orthorhombic Ca-Pt-Al compound CaPtAl2 in Cmcm by r2SCAN meta-GGA → formation energy -0.93 eV/atom
trigonal barium vanadium nitride BaV2N4 in P-31m by r2SCAN meta-GGA → calculated band gap 1.57 eV
tetragonal strontium neodymium cobalt oxide SrNdCoO4 in I4mm by r2SCAN meta-GGA (remark: without LO-TO splitting) → highest zone-center phonon frequency 599 cm-1
monoclinic strontium vanadium oxide Sr2V3O9 in Cc, u: V 4 by r2SCAN+U with 4 eV on V → overpotential of oxygen evolution 0.84 V, free energy of the step from OH to O 1.52 eV, free energy of adsorbed OH 0.82 eV
monoclinic As16S17 in P2 by r2SCAN+rVV10 → formation energy -0.14 eV/atom
melilite-type CoSr2Ge2O7 by r2SCAN+U → largest atomic moment 2.50 μB, magnetisation 0.00 T, lead of parallel spins over the best other order -3 meV per magnetic atom; vs observed: ordered moment 2.81 μB (for Co, 2.5 K, neutron powder diffraction), saturation moment per atom 0.275 μB (in a saturating field, along c, 1.4 K, pulsed-field magnetization)
tetragonal strontium platinum zinc phosphide Sr2Pt7ZnP3 in I-4m2, neutral vacancy on the Zn sublattice by r2SCAN meta-GGA → change of the net moment by a vacancy 0.00 μB
orthorhombic Ba-Pd-Sn compound Ba2Pd5Sn3 in Ibam, (211) facet by r2SCAN meta-GGA → surface energy 0.80 J/m2
Y16SiC7S8 in P-1 by r2SCAN, harmonic → lowest optical phonon at Γ (negative if imaginary) by r2SCAN 103 cm⁻¹, highest phonon at Γ without the LO shift by r2SCAN 495 cm⁻¹, lowest phonon among the waves that double the cell (negative if imaginary) by r2SCAN 61 cm⁻¹, most imaginary phonon (negative, or 0 if there is none) by r2SCAN 0 cm⁻¹, top of the phonon spectrum by r2SCAN 515 cm⁻¹, mean phonon frequency by r2SCAN 237 cm⁻¹
monoclinic indium telluride InTe2 in C2/m by r2SCAN+rVV10 → formation energy -0.27 eV/atom
orthorhombic C5A3 in Cmc2_1 by r2SCAN meta-GGA → energy of a vacancy of O in a face 5.58 eV
MoRu3 in P-6m2, (10-12) surface by r2SCAN meta-GGA → surface energy 2.98 J/m2
tetradymite-type Sb2Te2Se in R-3m by r2SCAN+rVV10 → exfoliation energy 19.3 meV/Å², depth of a free layer's highest filled level below the vacuum's 5.102 eV, net moment of a free layer 0 μB per nm², calculated excess of a free layer's least direct gap over its band gap 0.22 eV, calculated excess of a free layer's band gap over the crystal's 0.65 eV
hexagonal barium zirconium titanium oxide Ba3ZrTi2O9 in P6_3/mmc by r2SCAN meta-GGA → calculated band gap 2.68 eV
Ag2ZnIn2S5 in I-42d, (107) surface by r2SCAN meta-GGA (remark: may be polar) → surface energy 0.53 J/m2
rhombohedral Pd-Au compound PdAu in R-3m, (02-21) facet by RPBE → work function 5.02 eV
monoclinic barium thiocyanate in C2/c by HSE06 hybrid DFT → calculated band gap 5.10 eV
monoclinic yttrium copper gallium oxide YCu8Ga7O16 in C2/m by DFT (PBEsol) → volume 11.4 Å³/atom
CdCrO4 in Cmcm by r2SCAN meta-GGA → density 4.42 g/cm³, energy above competing phases -109 meV/atom, cohesive energy 4.34 eV/atom; vs observed: density 4.5 g/cm³ (orthorhombic, 298 K)
hexagonal InFeO3 in P6_3/mmc by HSEsol → largest atomic moment 3.84 μB, magnetisation 0.00 T, lead of parallel spins over the best other order -195 meV per magnetic atom
BeGeAsP in Cc, Si on P's site by the study of a defect (r2SCAN, against HSE06's band edges) → defect's formation energy in mid-gap, under the growth that favours it 1.47 eV
tetragonal Sc-Zr-Al compound ScZr9Al2 in P4/mmm, (113) facet by r2SCAN meta-GGA → work function 4.14 eV
SrRu2Sb2 in I4/mmm by DFT (PBEsol) → bulk modulus 93 GPa
monoclinic lanthanum gallium telluride LaGaTe2 in P2_1/m by r2SCAN meta-GGA → volume 29.9 Å³/atom
K2MgTe2 in Ibam by HSE06 hybrid DFT → calculated band gap 3.26 eV
monoclinic scandium copper silicide Sc2CuSi in P2_1/m by r2SCAN meta-GGA → surface energy of the lowest termination of the easiest face 1.18 J/m², work function of the lowest termination of the easiest face 3.05 eV
NaTmMo2O8 in P4/nnc, (212) surface by r2SCAN meta-GGA → surface energy 0.54 J/m2
IrSb2 in P21/c by r2SCAN meta-GGA → energy of the cheapest swap of two unlike atoms 4.97 eV
tetragonal magnesium mercury zinc sulfide Mg2HgZnS4 in I-42m by the study of doping limits (r2SCAN+rVV10, against HSE06's band edges) → n-type doping limit below the conduction-band bottom 0.15 eV, p-type doping limit above the valence-band top 0.36 eV
In3Ga5O12 in Ia-3d, interstitial Cu by r2SCAN, against HSE06's band edges → defect's deepest level, from the nearer band edge 1.43 eV
cubic yttrium zirconium oxide Y3ZrO in Pm-3m, (110) facet by r2SCAN+rVV10 → work function 3.11 eV
trigonal Bi15Ba8AsO48 in P312 by r2SCAN meta-GGA → density 6.78 g/cm³, energy above competing phases 19 meV/atom, cohesive energy 4.12 eV/atom